Computed values

r²SCAN predicts that TiMo4 [R-3m] has a volume per atom of 15.6 Å3/atom.

r²SCAN predicts that nickeline (NiAs) has a real part of the dielectric function at 633 nm of -12 and an imaginary relative permittivity (2nk) at 633 nm of 17.

HSE predicts that Ca3Ti2O7 [Imm2] has a computed VBM–CBM gap of 3.74 eV. In the lab, Ca3Ti2O7 (Cmc21) shows a band gap of 3.94 eV (single crystal, 300 K, optical absorption).

r²SCAN gives YZn10Ga2 [Fmmm] a volume per atom of 15.6 Å3/atom.

HSE predicts that Y2Ru3Pt [R-3m] has a computed VBM–CBM gap of 0.00 eV.

r²SCAN predicts that TlCu2S2 [I4/mmm] has an interband part of Im ε(ω) at a photon energy of 0.5 eV of 25, an interband part of Im ε(ω) at a photon energy of 0.75 eV of 5.7, an interband part of Im ε(ω) at a photon energy of 1 eV of 0.71, an interband part of Im ε(ω) at a photon energy of 1.25 eV of 0.44, an interband part of Im ε(ω) at a photon energy of 1.5 eV of 0.34 and an interband part of Im ε(ω) at a photon energy of 2 eV of 2.1.

r²SCAN gives TiW [Amm2] a N(EF) of 0.96 per eV per atom.

r²SCAN gives CaNi2GeP [I4mm] an average net Bader charge per Ca atom of 1.39 e, an average net Bader charge per Ni atom of -0.13 e, an average net Bader charge per Ge atom of -0.29 e and an average net Bader charge per P atom of -0.84 e.

r2SCAN+U predicts that Ca2MnIrO6 [P2_1/m] has a shortest Ir–O distance of 1.92 Å, a shortest Mn–O distance of 1.95 Å and a shortest Ca–O distance of 2.29 Å.

r²SCAN gives Mn5Co [Cmmm] a shortest Mn–Co distance of 2.56 Å and a smallest manganese–manganese separation d_min of 2.57 Å.

r²SCAN predicts that Fe4NiPt5 [P4/mmm] has a wavelength of the dip in R(λ) of 720 nm and a reflectance at the dip of 56 %.

r2SCAN+U shifted to the HSE06 gap predicts that MnTiTeO6 [P-31c] has an index of refraction at 589 nm for light polarized perpendicular to the c-axis of 2.20 and a nc(589 nm) of 2.04.

r2SCAN+U predicts that LuCu3Fe4O12 [Im-3] has a per-atom electron population of the occupied Lu(5d) states of 1.1, an occupied Lu 5d band center relative to the valence band maximum of -3.30 eV, a per-atom electron population of the occupied Lu(4f) states of 14, an occupied Lu 4f band center relative to the valence band maximum of -3.35 eV, a per-atom electron population of the occupied Cu(3d) states of 9.1 and an occupied Cu 3d band center relative to the valence band maximum of -3.97 eV.

r²SCAN gives Ca2LaNiPt8 [R-3m] a DOS at EF with SOC of 0.63 per eV per atom and a SOC-corrected cohesive energy of 5.31 eV atom⁻¹.

r²SCAN gives Ni3Cu [P4/mmm] a CIE 1976 lightness of 85, an a* of 2, a CIE b* of 1 and a C* of 2.

r2SCAN+rVV10 predicts that YBiPdSe3 [Cmcm] has a DOS at EF with SOC of 0.08 per eV per atom.

r²SCAN gives Zr2AgAu [P4mm] a shortest Zr–Au distance of 2.89 Å and a shortest Zr–Ag distance of 2.92 Å.

r²SCAN gives MgCdPu2O8 [Cmmm] a density of states effective mass for electrons of 14 m₀, an effective density of states in the conduction band at 300 K of 1.3e+21 per cm³, a separation between the lowest conduction band and the next one of the same spin of 0.04 eV, a hole mass of 3.8 m₀, a density of states effective mass of holes of 8.1 m₀ and an effective DOS Nv (T = 300 K) of 5.8e+20 per cm³.

r2SCAN+rVV10 gives MnSbSe4 [C2/m] a selenium 4p band centre (filled states only, Fermi level at zero) of -3.15 eV.

r2SCAN+U shifted to the HSE06 gap predicts that Ca4Ni3CoSi8O24 [P2] has a long-wavelength refractive index of 1.73, a high-frequency dielectric constant of 2.98, a refractive index n (λ = 589 nm) of 1.74, a zero-frequency electronic birefringence Δn(0) of 0.034, a Δn at 589 nm of 0.036 and an Abbe number (νd) of 62.

r²SCAN gives CaIrGa [Imma] a shortest Ir–Ga distance of 2.64 Å and a shortest Ca–Ir distance of 2.96 Å.

r²SCAN gives Ni12GaGe3 [P4/mmm] a volume per atom of 11.0 Å3/atom.

r²SCAN predicts that MgRu4Sn6 [I-42m] has a bare intraband plasma frequency ħω_p of 1.39 eV, a minimum principal-axis bare plasma energy ħω_p,min of 1.17 eV, a first (lowest) plasmon energy of 16.03 eV, a solar absorptance of an opaque sample of 55 %, a luminous transmittance T_lum for a 10 nm thin film of 31 % and a width of the hyperbolic frequency range of 0.00 eV.

r²SCAN gives MoMn4Zn [F-43m] a bulk modulus B0 of 123 GPa.

r²SCAN gives YPt3B [P2_1/m] a CIE 1976 lightness of 77, an a* of 1, a CIE b* of 3 and a C* of 3.

HSE predicts that LaCu3Se3 [P-31m] has a computed VBM–CBM gap of 1.84 eV.

r²SCAN predicts that Na2BaThF8 [C2] has a zz component of the Ba electric-field-gradient tensor in its principal axis system of 7.90 ×10²¹ V/m², a ηQ(Ba) of 0.48, a magnitude of CQ(Ba) of 45.1 MHz, a highest-frequency Ba NQR line of 23.4 MHz, a zz component of the Th electric-field-gradient tensor in its principal axis system of 25.4 ×10²¹ V/m² and a ηQ(Th) of 0.16.

r²SCAN gives CaMnCuAs2 [I-4m2] a per-atom electron population of the occupied As(4p) states of 4.4 and an arsenic 4p band centre (filled states only, Fermi level at zero) of -3.40 eV.

r²SCAN gives NaZnHP2O7 [P-1] a volume per atom of 10.7 Å3/atom. Measurements on it find a volume of 10.75 Å³/atom (diffraction).

r2SCAN+rVV10 shifted to the HSE06 gap gives Ga2TeS4 [I4/m] an E_onset (direct absorption, α = 1/μm) of 3.03 eV, a computed E_onset − Eg of 0.45 eV, an E_onset (direct absorption, α = 10/μm) of 3.20 eV, a direct absorption coefficient at 589 nm of 0.00 per μm and an ideal solar conversion efficiency of a 0.5 micron thick PV cell without phonon-assisted absorption of 3.5 %.

r²SCAN predicts that La2PdAl3 [R-3m] has a per-atom electron population of the occupied La(5d) states of 2.4, a lanthanum 5d band centre (filled states only, Fermi level at zero) of -2.15 eV, a per-atom electron population of the occupied La(4f) states of 0.2, a lanthanum 4f band centre (filled states only, Fermi level at zero) of -1.45 eV, a per-atom electron population of the occupied Pd(4d) states of 9.2 and a palladium 4d band centre (filled states only, Fermi level at zero) of -3.27 eV.

r²SCAN predicts that Ba2IrPtAl4 [Amm2] has a plasma frequency ωp of 3.53 eV, a vF,rms of 4.56 ×10⁵ m/s, a ρ0λ product of 19.8 ×10⁻¹⁶ Ω m², a plasma frequency along the direction where it is lowest of 2.26 eV, an ωp,max of 4.31 eV and a ρλ product along the best axis of 13.1 ×10⁻¹⁶ Ω m².